First-principles data

## ordered In0.75Sc0.25N in P-43m
AM05 results
atomic volume: 15.2 Å^3/atom

## TiGe2 in I4/mmm
DFT-LDA results
atomic volume: 16.3 Å^3/atom
expt.: TiGe2 (Fddd): volume 15.97 Å³/atom (diffraction)

## TiTa in Cmmm, +2% biaxial strain in the (001) plane
rSCAN results
atomic volume: 17.7 Å^3/atom

## PdNiSi2 in P4mm, at p = 3 GPa
PET-MAD-S 1.6 (machine-learned potential) results
atomic volume: 12.6 Å^3/atom

## Sb2WO6 in Aea2, (010)-plane biaxial strain: +1%
PET-OMat-S (machine-learned potential) results
remark: doubtful: it relaxed to a cell whose proportions differ from the given one's by over 8%
atomic volume: 14.6 Å^3/atom
expt.: unstrained Sb2WO6 (P-1): volume 14.04 Å³/atom (295 K, diffraction)

## ordered Ga0.5Al0.5P0.5Sb0.5 in Pmm2
PBE+D3 results
atomic volume: 24.8 Å^3/atom

## Sr2SnZrO6 in Amm2, at p = 4 GPa
DFT (PBE) results
atomic volume: 13.9 Å^3/atom

## Bi2FeAlO6 in R3, (0001)-plane biaxial strain: +2%
PET-OMat-S (machine-learned potential) results
remark: not the ground state
atomic volume: 12.5 Å^3/atom